crystal & symmetry & system & functional & remark & calculated smallest direct gap [eV] & observed \\
\hline
antifluorite sodium sulphide & Fm3̄m & pressurized to 2 GPa & B3LYP & - & 4.213 & - \\
zinc-blende ZnSe & F4̄3m & +0.8% biaxial strain parallel to (001) & HSE06@PBE & - & 2.295 & unstrained ZnSe (F-43m): band gap = 2.58 eV (298 K) \\
SiGe & P6̄m2 & +1.2% biaxial strain parallel to (0001) & r2SCAN & - & 0.616 & - \\
SnSi₃ & P3m1 & - & PBE0 & - & 1.386 & - \\
BeTe & F-43m & - & SCAN & - & 3.981 & smallest direct gap = 4.1 eV (zinc blende, 300 K, optical reflection) \\
B2AsSb & R3m & +1.5% biaxial strain in the (11-20) plane & PBEsol & - & 1.212 & - \\
rock-salt BaSe & Fm-3m & -1% uniaxial strain along [111] & rev-vdW-DF2 & - & 2.284 & unstrained BaSe (NaCl type, Fm-3m): smallest direct gap = 3.66 eV (single crystal, 2 K, direct gap at X point) \\
NaCl-type calcium sulphide & - & (001) in-plane biaxial strain of +2.4%, no out-of-plane cell relaxation & HSE06@PBE & - & 4.447 & unstrained CaS (Fm-3m): smallest direct gap = 5.34 eV \\
chalcopyrite lithium aluminum telluride & - & with the lattice vectors of LiGaTe₂ & HSE06@PBE & - & 2.971 & - \\
wulfenite (lead(II) molybdate) & I4₁/a & - & PBEsol & - & 2.674 & - \\
wurtzite zinc sulphide & P6₃mc & -1% biaxial strain parallel to (0001) & HSE06@PBE & - & 3.497 & unstrained ZnS (2H, P63mc): band gap = 3.91 eV (2 K, gap at Gamma) \\
cubic potassium bismuthide & Fm3̄m & - & PBEsol & - & 0.306 & - \\
TiSiC₂ & P3m1 & +2% axial strain along [11̄00] at fixed cross-section & PBE & doubtful: the k-points may have missed a band edge, or a crossing of bands & 1.160 & - \\
CaZn2As2 & P-3m1 & - & HSE06@PBE & - & 1.223 & - \\
rock-salt quicklime & - & +1.6% axial strain in the [111] direction & PBE0@PBE & - & 6.746 & unstrained CaO (NaCl structure, Fm-3m): smallest direct gap = 6.88 eV (2 K, at X) \\
NaNCO & R3m & -1.5% biaxial strain parallel to (0001) & WC & - & 4.703 & - \\